Simulation summary

ordered Tl3Ta0.5Nb0.5S2Se2 (space group Cmm2) by DFT (PBE) → E_f -0.64 eV atom⁻¹
YGaO3 (space group R32) by DFT-LDA → E_f -2.95 eV atom⁻¹
ordered RuGe0.5Si0.5 (space group P21) by AM05 (remark: doubtful: it includes the strain energy of another functional's geometry) → E_f -0.51 eV atom⁻¹
Rh3Cu2Pd (space group P-62m) by DFT-LDA (remark: doubtful: it includes the strain energy of another functional's geometry) → E_f 0.19 eV atom⁻¹
Cd4SO3 (space group Pm-3m) by DFT (PBEsol) → E_f -0.80 eV atom⁻¹
TiTaAl4 (space group Amm2) by DFT-LDA → E_f -0.35 eV atom⁻¹
cubic magnesium phosphide by PET-OMat-S (machine-learned potential) → E_f -0.68 eV atom⁻¹; vs observed: formation enthalpy -464 kJ/mol (298 K)
Ga5AlPN5 (space group Cm) by DFT (PBE) → E_f -0.49 eV atom⁻¹
W5S6Se4 (space group Cm), sheet, 1 layer by PBE+D3(BJ) → E_f -0.68 eV atom⁻¹
SnGe (space group R-3m) by DFT (PBE) → E_f 0.10 eV atom⁻¹
PtPdSi (space group P-62m) by PET-OMat-S (machine-learned potential) → E_f -0.72 eV atom⁻¹
MgPb4SnSe2S4 (space group Pm) by DFT-LDA → E_f -0.77 eV atom⁻¹
aluminum tantalate (space group I41md) by DFT (PBE) → E_f -2.90 eV atom⁻¹
trigonal magnesium bismuthide by DFT (PBE) → E_f -0.22 eV atom⁻¹; vs observed: formation enthalpy -150 kJ/mol (298 K, thermochemical tables)
monoclinic ZrO2 (space group P21/c) by DFT (PBE) → E_f -3.42 eV atom⁻¹; vs observed: formation enthalpy -1100.6 kJ/mol (monoclinic, 298 K)
tantalum(V) nitride (space group Cmcm) by MACE-MPA-0 (machine-learned potential) → E_f -1.12 eV atom⁻¹; vs observed: formation enthalpy -849.8 kJ/mol (powder, high-temperature oxide melt drop solution calorimetry)
MnCoGe2 (space group P6/mmm) by RPBE (remark: doubtful: it includes the strain energy of another functional's geometry) → E_f -0.11 eV atom⁻¹
Sr2ZrRuO6 (space group P4/mmm) by WC (remark: doubtful: it includes the strain energy of another functional's geometry) → E_f -2.74 eV atom⁻¹
Li4H4SeSO10 (space group P1) by MACE-MPA-0 (machine-learned potential) → E_f -1.64 eV atom⁻¹
otavite (cadmium carbonate) (space group R-3c) by DFT (PBEsol) → E_f -1.42 eV atom⁻¹; vs observed: formation enthalpy -754 kJ/mol, or -1.56 eV/atom (trigonal)
ordered HgTe0.75S0.25 (space group P-43m) by DFT-LDA → E_f -0.16 eV atom⁻¹
LaCo2Ni2Zn (space group Ama2) by SCAN (remark: doubtful: it includes the strain energy of another functional's geometry) → E_f -0.14 eV atom⁻¹
Ba3ZrTiSnO9 (space group Amm2) by SevenNet-0 (machine-learned potential) → E_f -2.88 eV atom⁻¹
HfZrBr4Cl4 (space group P2) by PBE+D3(BJ) → E_f -1.79 eV atom⁻¹
YInSc4Ga2N8 (space group C222) by PET-OMAD-S (machine-learned potential) → E_f -1.21 eV atom⁻¹
ordered SrHf0.5Zr0.5O3 (space group C2/m) by DFT (r2SCAN) (remark: doubtful: it includes the strain energy of another functional's geometry) → E_f -3.69 eV atom⁻¹
LiLa5Si4 (space group Amm2) by DFT (PBEsol) → E_f -0.54 eV atom⁻¹
ordered Hf0.5Ti0.5N (space group P-6m2) by DFT (PBE) (remark: doubtful: it includes the strain energy of another functional's geometry) → E_f -1.76 eV atom⁻¹
cobalt ditelluride (space group P-3m1) by PET-OMat-S (machine-learned potential) (remark: doubtful: it includes the strain energy of another functional's geometry) → E_f -0.21 eV atom⁻¹; vs observed: CoTe2 (Pnnm): formation enthalpy -19.5 kcal/mol (measured at 603-723 K, corrected to 298 K with estimated heat capacity change, emf cell)
In2Al2N3P (space group Cm) by MACE-MPA-0+D3(BJ) (machine-learned potential) → E_f -0.56 eV atom⁻¹
ordered GeSe1.5S0.5 (space group Cm) by PET-OMAD-S (machine-learned potential) (remark: doubtful: it includes the strain energy of another functional's geometry) → E_f -0.22 eV atom⁻¹
Ga2AlAs3 (space group Imm2) by DFT-LDA (remark: doubtful: it includes the strain energy of another functional's geometry) → E_f -0.36 eV atom⁻¹